Benchmark for YCo9Si4 (I4/mcm)

Band gap: calculated: r2SCAN 0.00 eV | expt.: 0 eV (a metal, no gap)
Lattice constant c: calculated: PBE 11.43 Å | expt.: 11.487 Å (single crystal, 295 K, single-crystal X-ray diffraction)
Lattice constant a: calculated: PBE 7.694 Å | expt.: 7.754 Å (single crystal, 295 K, single-crystal X-ray diffraction)
Net moment: calculated: PBE 0.355 μB/atom; r2SCAN 0.718 μB/atom | expt.: 0.1143 μB (saturation moment per atom, polycrystal, 2 K, magnetisation); 0.114 μB/atom (roughly, at 2 K, from an Arrott plot of magnetisation, on a polycrystal)